Crystal & Space group & Case & Theory & Remark & Result & expt. \\
\hline
Nb2C(100) & Pnma, No. 62 & 21.7-Å-thick slab & PET-OMAD-S (machine-learned potential) & - & surface energy γ 2.97 J/m² & - \\
TaWO4(110) & I41md, No. 109 & 9.8-Å-thick slab & r²SCAN & - & electronic DOS in a window of about ±0.2 eV centered on the Fermi energy 0.246 states/eV per atom & - \\
IrCuAl2(110) & P4/mmm, No. 123 & 4.2-Å-thick slab & PBEsol & - & electronic DOS in a window of about ±0.2 eV centered on the Fermi energy 0.552 states/eV per atom & - \\
Ga3PAsSb(11-20) & P3m1, No. 156 & 6.1-Å-thick slab & PBEsol+D3 & - & conduction band minimum below the vacuum level 4.77 eV & - \\
Sc2H3P3O9 & P63/m & neutral Sc vacancy, 34-atom cell & r²SCAN & - & net μ_spin per cell 3 μB; largest atomic spin magnetic moment 0.449 μB & - \\
ThIr3B2 & P6/mmm, No. 191 & Fe at the Ir position, 1/18 substitution & r²SCAN & - & electronic DOS in a window of about ±0.4 eV centered on the Fermi energy 0.393 states/eV per atom & - \\
CsRbAgSbCl6 & F-43m, No. 216 & - & r²SCAN & - & formation energy from the elements -1.48 eV/atom & - \\
CdHfO3(11-20) & R3c, No. 161 & 11.0-Å-thick slab & r²SCAN & - & conduction band minimum below the vacuum level 3.76 eV & - \\
SnSSe & C2/m & sheet, 1 layer & rev-vdW-DF2 & - & conduction band minimum below the vacuum level 5.51 eV & - \\
zinc blende GaBi(110) & - & 13.4-Å-thick slab & LDA & doubtful & electronic DOS in a window of about ±0.2 eV centered on the Fermi energy 0.048 states/eV per atom & - \\
Al2NP & R-3m, No. 166 & - & PBEsol & - & V/N 11.8 Å3/atom & - \\
chalcopyrite LiGaSe2 & - & - & PBEsol & - & B_0 39 GPa & - \\
Sn2Si2GeC3 & R3m, No. 160 & - & PET-OMAD-S (machine-learned potential) & - & stiffness matrix element C11 232.9 GPa; stiffness matrix element C12 80.10 GPa; stiffness matrix element C13 24.25 GPa; stiffness matrix element C33 136.8 GPa; stiffness matrix element C44 -66.17 GPa; highest Γ-point phonon frequency of the simulation cell 811.5 cm-1 & - \\
beta-Sn3N4(0001) & - & 5.2-Å-thick slab & LAK & doubtful: the gap is so narrow that the bands may be crossed or inverted & calculated E_gap 0.10 eV & bulk Sn3N4 (γ, spinel, Fd-3m): band gap 1.55 eV \\
SiPCl & P1 & Br substituting for Cl, 1 in 10 & MACE-MPA-0 (machine-learned potential) & doubtful: it includes the strain energy of another functional's geometry & substitution energy E_sub 0.48 eV & - \\
YAuGe(11-20) & P63mc, No. 186 & 6.7-Å-thick slab & PBE & - & work function Φ 4.18 eV & - \\
HgZnF4 & - & (100) film, about 10 Å thick ({110} on the underlying tetragonal axes), with Cl for the outermost F & WC & - & E_vac − E_VBM 6.53 eV & - \\
B4P3N & P-43m & - & r²SCAN & - & electron effective mass m* 0.45 m_e & - \\
CrMo5Si2 & P-4m2 & - & PBEsol & doubtful: it includes the strain energy of another functional's geometry & ΔH_mix relative to Cr3Si (Pm-3n) and Mo3Si (Pm-3n) 31.84 meV/atom & - \\
AlZrNi2In & Cmmm, No. 65 & - & MACE-MPA-0 (machine-learned potential) & - & V/N 16.2 Å3/atom & - \\
Mo3ReTe8 & Pmm2 & neutral Mo-on-Te antisite (site 4 of 4), 24-atom cell, from the pure elements & PET-OMat-S (machine-learned potential) & doubtful: it includes the strain energy of another functional's geometry & formation energy 4.02 eV & - \\
HfTi3Si3Ge & Pm & - & LDA & - & electronic DOS in a window of about ±0.4 eV centered on the Fermi energy 0.406 states/eV per atom & - \\
Cu & Fm-3m & - & EAM (force field) & - & V/N 11.8 Å3/atom & volume 11.79 Å³/atom (293 K, diffraction) \\
HfSnS4 & C2/m, No. 12 & 2D sheet, 1L nanosheet & SevenNet-0 (machine-learned potential) & doubtful: it includes the strain energy of another functional's geometry & formation energy from the elements -0.98 eV/atom & - \\